## rock-salt EuTe
AM05 results
C33: 103 GPa
C44: 15.9 GPa
C66: 15.9 GPa
experimental value: C44 = 16.3 GPa (77.6 K)

## L12 Ni3Si
vdW-DF3-opt2 results
C33: 324 GPa
C44: 134 GPa
C66: 134 GPa

## H4 Mg10 O18 Si3 [No. 34]
B3LYP results
C33: 279 GPa
C44: 84.8 GPa
C66: 83.6 GPa

## Eu1 O4 P1 [No. 14]
PBE+D3 results
C33: 166 GPa
C44: 49.0 GPa
C66: 45.8 GPa

## CuInTe2 [I-42d]
optB88-vdW results
C33: 58.8 GPa
C44: 25.3 GPa
C66: 25.7 GPa

## Ti4Ni2O [Fd-3m]
DFT-PBE results
C33: 271 GPa
C44: 71.7 GPa
C66: 71.7 GPa

## L10 NbIr
PBE+D3 results
C33: 470 GPa
C44: 150 GPa
C66: 53.9 GPa

## alpha-B6O
PBE0 results
C33: 489 GPa
C44: 190 GPa
C66: 248 GPa

## Cr1 Na1 O6 Si2 [No. 15]
DFT (LDA) results
C33: 287 GPa
C44: 65.9 GPa
C66: 102 GPa

## Al1 C2 Ti3 [No. 194]
r2SCANh results
C33: 334 GPa
C44: 136 GPa
C66: 159 GPa

## F4 Gd1 Li1 [No. 88]
DFT-PBEsol results
C33: 154 GPa
C44: 36.2 GPa
C66: 22.8 GPa

## mcconnellite (CuCrO2)
vdW-DF3-opt2 results
C33: 477 GPa
C44: 32.4 GPa
C66: 58.4 GPa
experimental value: C33 = 470 GPa (experimental value quoted from Aktas et al.)